| compound | space group | system | theory | remark | result | experiment |
|---|---|---|---|---|---|---|
| BaSrTi2O6 | P4/mmm, tetragonal | (001) biaxial strain, ε∥ = +3%, ε⊥ = 0 | CHGNet 0.3.0+D3(BJ) (machine-learned potential) | - | energy relative to the unstrained structure 25.26 meV per atom; average in-plane stress (tensile positive) 10.07 GPa | - |
| HfSTe | - | 2D form | DFT-PBE | doubtful: the gap is so narrow that the bands may be crossed or inverted | theoretical VBM–CBM gap 0.06 eV | - |
| Ag3VO4 | P-1 | +3% biaxial strain in the (001) plane | hybrid DFT (HSE06) | - | theoretical VBM–CBM gap 2.14 eV | - |
| In2PSb | P-4m2, tetragonal | - | MACE-MPA-0 (machine-learned potential) | - | bulk modulus B 49 GPa | - |
| NbTaCo6 | P4/mmm | - | DFT (r2SCAN) | - | DOS within ~0.2 eV of EF 0.687 states/eV per atom | - |
| cubic BaSnO3 | - | uniaxial strain ε = +0.75% along [110] | rigid-ion Morse (force field) | - | cell volume per atom 14.1 A^3/atom | unstrained BaSnO3 (Pm-3m): volume 13.87 Å³/atom (diffraction) |
| TaSi3C2Ge2 | P3m1, trigonal | - | DFT-PBE | - | DOS within ~0.2 eV of EF 0.369 states/eV per atom | - |
| InCu3O2 | R-3m | +3.6% biaxial strain in the (0001) plane | CHGNet 0.3.0 (machine-learned potential) | - | cell volume per atom 15.3 A^3/atom | - |